According to DFT (LDA), Cd4HgS5 [Imm2] (+1% biaxial strain in the (001) plane) has a computed E_g (direct) of 0.472 eV.
According to DFT (LDA), trigonal AlInN2 [P3m1] (uniaxial strain ε = -4.5% along [0001]) has a computed E_g (direct) of 1.296 eV. Experiment gives Al0.5In0.5N (alloy, wurtzite, P63mc) an optical gap of 2.56 eV (film, sputtered on sapphire, degenerate n-type 10^20-10^21 cm-3, Burstein-Moss shifted).
According to HSE06@PBE, rhombohedral BiKO2 [R-3m] has a computed E_g (direct) of 2.844 eV.
According to HSE03, cubic ScLiCu2F6 [Fm-3m] (at 6 GPa) has a computed E_g (direct) of 2.427 eV.
At the PBE+D3 level, AgCuAl2S4 [I-4] shows a computed E_g (direct) of 1.669 eV.
According to HSE06@PBE, In2SeS [Pm] (+2.4% biaxial strain in the (001) plane, other dimensions held) has a computed E_g (direct) of 0.763 eV.
According to DFT (LDA), cubic Al4Sb3As [P-43m] (using the Ga4Sb3As cell parameters) has a computed E_g (direct) of 1.055 eV.
According to HSE06@PBE, lanarkite (Pb2SO5) (biaxially strained by +2% in the (001) plane) has a computed E_g (direct) of 4.426 eV.
At the HSE06@PBE level, cubic NbBiK2O6 [Fm-3m] shows a computed E_g (direct) of 1.808 eV.
At the HSE06@PBE level, CdZn3Se4 [Pm] shows a computed E_g (direct) of 2.005 eV. In the lab, CdZn3Se4 (alloy, F-43m) shows a band gap of 2.46 eV (film, 15 K, photoluminescence).
At the PBEsol0 level, monoclinic AlGa2Sc3N6 [Cm] shows a computed E_g (direct) of 4.228 eV.
At the DFT-HSE06 level, cubic TiBaO3 shows a computed E_g (direct) of 3.212 eV. Measurements on TiBaO3 (Pm-3m) find a band gap of 3.41 eV (thermal gap from high-temperature equilibrium conductivity (above 600 C), conductivity minimum vs PO2).
According to PBE+D3(BJ), monoclinic W4Se5Te3 [Cm] (+5.4% shear deformation between [100] and [010]) has a computed E_g (direct) of 0.924 eV.
At the DFT-HSE06 level, monoclinic In3Sc4YN8 [Pm] (biaxially strained by +2% in the (001) plane) shows a computed E_g (direct) of 2.240 eV.
According to PBE+D3(BJ), Hf3ZrS5Se3 [Cm] (+1% biaxial strain in the (100) plane, other dimensions held) has a computed E_g (direct) of 0.635 eV.
According to DFT-HSE06, Ge11Si [Cm] has a computed E_g (direct) of 0.806 eV.
According to HSE06@PBE, trigonal Ge3STe2 [P-3m1] has a computed E_g (direct) of 0.618 eV.
At the HSEsol level, rhombohedral Sc4Y3N7 [R-3m] (R-3m ordered phase, 29% dissimilar pairs) shows a computed E_g (direct) of 1.657 eV.
According to revPBE, TlBiSe2 [R-3m] (-1% biaxial strain in the (0001) plane) has a computed E_g (direct) of 0.464 eV.
According to PW91, rhombohedral InSc3N4 [R-3m] has a computed E_g (direct) of 1.667 eV.
According to HSEsol, a 2D slab of GeSnS2Se2 has a computed E_g (direct) of 1.328 eV.
At the HSEsol level, cassiterite (SnO2) (biaxially strained by +2.4% in the (110) plane) shows a computed E_g (direct) of 2.159 eV. In the lab, unstrained SnO2 (rutile, P42/mnm) shows a band gap of 3.5 eV.
According to DFT-HSE06, a 2D slab of PtSe2 (biaxial strain ε_∥ = +2.4%) has a computed E_g (direct) of 1.813 eV.
According to GW (G0W0@LDA), tetragonal RbCsClI [P4mm] ((001) in-plane biaxial strain of -3.6%, no out-of-plane cell relaxation) has a computed E_g (direct) of 6.389 eV.
According to vdW-DF-cx, tetragonal SnSi9 [I-4m2] has a computed E_g (direct) of 0.263 eV.
According to HSE06@PBE, cubic GeSi7 [P-43m] ((001) in-plane biaxial strain of -2.25%, no out-of-plane cell relaxation) has a computed E_g (direct) of 0.783 eV.
At the HSE03 level, rhombohedral Bi2Te3 [R-3m] (biaxially strained by +1% in the (0001) plane) shows a computed E_g (direct) of 0.400 eV. Experimentally, unstrained Bi2Te3 (R-3m) has a smallest direct gap of 0.18 eV.
According to HSE06@PBE, monoclinic In2Si2O7 [C2/m] (biaxially strained by +1.5% in the (100) plane) has a computed E_g (direct) of 4.812 eV.
At the PBE+D3 level, hexagonal Al5C3N [P63/mmc] shows a computed E_g (direct) of 2.099 eV.
According to HSE06@PBE, monoclinic SnGeSi2O8 [Pm] (biaxially strained by +1% in the (010) plane) has a computed E_g (direct) of 3.708 eV.
According to HSEsol, tetragonal SrHfO3 [I4/mcm] (-2.25% biaxial strain in the (001) plane, other dimensions held) has a computed E_g (direct) of 5.720 eV. When SrHfO3 (Pnma) is measured, the band gap is 6.1 eV (film, spectroscopic ellipsometry).
According to PBE0, tetragonal TiPbO3 has a computed E_g (direct) of 4.612 eV.